Measurements on GaAs (F-43m) find a highest zone-centre phonon of 267.5 cm⁻¹ (zone-centre TO phonon). According to PET-OMAD-S (machine-learned potential), SC16 GaAs (remark: without LO-TO splitting) has a top optical phonon of 240 cm⁻¹.
At the PET-OMat-S (machine-learned potential) level, Mg3Cu3S5Se in P3m1 (remark: without LO-TO splitting) shows a top optical phonon of 376 cm⁻¹.
At the SevenNet-0+D3(BJ) (machine-learned potential) level, YLuO3 in R-3c (remark: without LO-TO splitting) shows a top optical phonon of 646 cm⁻¹.
According to PBE+D3(BJ), In2SbI in P63mc (ε_biax = +2% in the (0001) plane) (remark: without LO-TO splitting) has a top optical phonon of 174 cm⁻¹.
According to DFT-PBEsol, Ge2SSe in R-3m (remark: without LO-TO splitting) has a top optical phonon of 202 cm⁻¹.
Measurements on HfO2 (P21/c) find a highest zone-centre phonon of 773 cm⁻¹ (Raman scattering). At the DFT-PBE level, t-HfO2 (remark: without LO-TO splitting) shows a top optical phonon of 658 cm⁻¹.
At the SevenNet-l3i5 (machine-learned potential) level, CaTaNb2O6 in Amm2 (remark: without LO-TO splitting) shows a top optical phonon of 644 cm⁻¹.
At the PET-OMat-S (machine-learned potential) level, Si3Sb4 in I-43d (remark: without LO-TO splitting) shows a top optical phonon of 332 cm⁻¹.
According to PBE+D3(BJ), NaMgAs in P4/nmm (ε_biax = +1.2% in the (001) plane) (remark: without LO-TO splitting) has a top optical phonon of 328 cm⁻¹.
According to PET-OMat-S (machine-learned potential), PrNi2Sb2 in I4/mmm (remark: not the ground state; without LO-TO splitting) has a top optical phonon of 221 cm⁻¹.
According to MACE-MPA-0 (machine-learned potential), TiMoC in P3m1 (remark: without LO-TO splitting) has a top optical phonon of 503 cm⁻¹.
Measurements on unstrained ZrO2 (tetragonal, P42/nmc) find a highest zone-centre phonon of 648 cm⁻¹ (powder, Raman spectroscopy). At the CHGNet 0.3.0 (machine-learned potential) level, ZrO2 in P42/nmc (ε_biax = +1.2% in the (001) plane) (remark: without LO-TO splitting) shows a top optical phonon of 586 cm⁻¹.
According to MACE-MPA-0 (machine-learned potential), Ge2BiSb3Te8 in C222 (remark: without LO-TO splitting) has a top optical phonon of 141 cm⁻¹.
According to PBE+D3, BaAl4 in I4/mmm (remark: without LO-TO splitting) has a top optical phonon of 330 cm⁻¹.
According to MACE-MPA-0 (machine-learned potential), KScTi2O6 in Amm2 (remark: without LO-TO splitting) has a top optical phonon of 790 cm⁻¹.
At the PBE+D3(BJ) level, NbSeS in P-6m2 (remark: without LO-TO splitting) shows a top optical phonon of 380 cm⁻¹.
At the DFT-PBE level, Al4P3As in Amm2 (using the Ga4P3As cell parameters) (remark: without LO-TO splitting) shows a top optical phonon of 417 cm⁻¹.
Experimentally, unstrained SiC (3C (zinc blende), F-43m) has a highest zone-centre phonon of 797.5 cm⁻¹ (292 K, FTIR reflectance). According to CHGNet 0.3.0 (machine-learned potential), SiC in P63/mmc (under uniaxial strain of -1% in the [11-20] direction) (remark: without LO-TO splitting) has a top optical phonon of 689 cm⁻¹.
At the MACE-MPA-0 (machine-learned potential) level, TaGe in F-43m (remark: without LO-TO splitting) shows a top optical phonon of 185 cm⁻¹.
At the PET-OMat-S (machine-learned potential) level, Al7P2As5 in R3m (remark: without LO-TO splitting) shows a top optical phonon of 439 cm⁻¹.
According to DFT-PBEsol, SnP3 in R-3m (remark: without LO-TO splitting) has a top optical phonon of 379 cm⁻¹.
At the SevenNet-l3i5 (machine-learned potential) level, CaZnO2 in R3m (remark: without LO-TO splitting) shows a top optical phonon of 516 cm⁻¹.
According to MACE-MPA-0 (machine-learned potential), CaCl2-type CaBr2 in Pnnm ((100)-plane biaxial strain: +2.4%, cell clamped out of plane) (remark: without LO-TO splitting) has a top optical phonon of 185 cm⁻¹.
According to SevenNet-0 (machine-learned potential), AgAlOSe in R3m (remark: without LO-TO splitting) has a top optical phonon of 555 cm⁻¹.
According to DFT-PBE, a sheet of TaS2 (-1% biaxial strain in its plane) (remark: without LO-TO splitting) has a top optical phonon of 388 cm⁻¹.
At the MACE-MPA-0 (machine-learned potential) level, B3NPAs in Cm (remark: without LO-TO splitting) shows a top optical phonon of 814 cm⁻¹.
Measurements on MoSe2 (bilayer, P63/mmc) find a highest zone-centre phonon of 354 cm⁻¹ (few layers, 2 layers, 4 K, near-resonant Raman). According to PET-MAD-S 1.6+D3(BJ) (machine-learned potential), 3R-MoSe2 (remark: without LO-TO splitting) has a top optical phonon of 355 cm⁻¹.
According to PET-OMat-S (machine-learned potential), CdZnSeTe in P3m1 (ε_biax = -1% in the (0001) plane) (remark: without LO-TO splitting) has a top optical phonon of 171 cm⁻¹.
Experiment gives Si0.5Ge0.5 (diamond-type random alloy, Fd-3m) a highest zone-centre phonon of 490 cm⁻¹ (film, 300 K, Raman scattering). At the PET-MAD-S 1.6 (machine-learned potential) level, SiGe in P3m1 (remark: without LO-TO splitting) shows a top optical phonon of 485 cm⁻¹.
At the PET-OMat-S (machine-learned potential) level, NbSi in Cmmm (remark: without LO-TO splitting) shows a top optical phonon of 384 cm⁻¹.
At the PET-OMat-S (machine-learned potential) level, RuCo2Ni in P4/mmm (remark: not the ground state; without LO-TO splitting) shows a top optical phonon of 235 cm⁻¹.
According to PET-OMat-S (machine-learned potential), La2AuZn in P4/mmm (remark: without LO-TO splitting) has a top optical phonon of 109 cm⁻¹.